Calculated properties

CdAl4As4S in R3m / G0W0 from r2SCAN / calculated G₀W₀ quasiparticle band gap: 2.68 eV
ordered Hg0.2Cd0.8Te in #82 / G0W0 from r2SCAN / calculated G₀W₀ quasiparticle band gap: 1.38 eV [observed: Hg0.2Cd0.8Te (alloy, F-43m): band gap 1.05 eV (300 K, optical transmission)]
GaAl3O6 in P-1 / G0W0 from r2SCAN / calculated G₀W₀ quasiparticle band gap: 7.05 eV [observed: GaAl3O6 (alloy, R-3c): band gap 7.88 eV (film, XPS energy-loss onset)]
beta-Sr2SiO4 in P21/c / G0W0 from r2SCAN / calculated G₀W₀ quasiparticle band gap: 7.60 eV
Mg2Al2Po5 in #164 / G0W0 from r2SCAN / calculated G₀W₀ quasiparticle band gap: 0.43 eV
YO(NO3) in #54 / G0W0 from r2SCAN / calculated G₀W₀ quasiparticle band gap: 5.84 eV
ZnBeSi2N4 in #82 / G0W0 from r2SCAN / calculated G₀W₀ quasiparticle band gap: 5.47 eV
Al2Te5 in C2/m / G0W0 from r2SCAN / calculated G₀W₀ quasiparticle band gap: 1.60 eV
Pb3SnTe4 in #221 / G0W0 from r2SCAN / calculated G₀W₀ quasiparticle band gap: 0.42 eV
SrCaPb in #62, atoms: as cut, against: Si / G0W0 from r2SCAN / calculated G₀W₀ quasiparticle band gap: 0.72 eV
Sr6CdZr(BO3)6 in #148 / G0W0 from r2SCAN / calculated G₀W₀ quasiparticle band gap: 7.01 eV
ErAlF6 in #225 / G0W0 from r2SCAN (remark: 4f levels left out) / calculated G₀W₀ quasiparticle band gap: 12.30 eV